{"compound": "NbWSSe3", "space_group": "P3m1", "system": "+1% biaxial strain in the (0001) plane", "method": "r2SCAN+D3(BJ)", "V/N [A^3/atom]": 20.9}
{"compound": "zirconium monosulfide (ZrS)", "space_group": "P4/nmm", "system": "+1% biaxial strain in the (100) plane", "method": "PET-MAD-S 1.6 (machine-learned potential)", "V/N [A^3/atom]": 18.9, "experiment": "unstrained ZrS (P4/nmm): volume 19.88 Å³/atom (diffraction)"}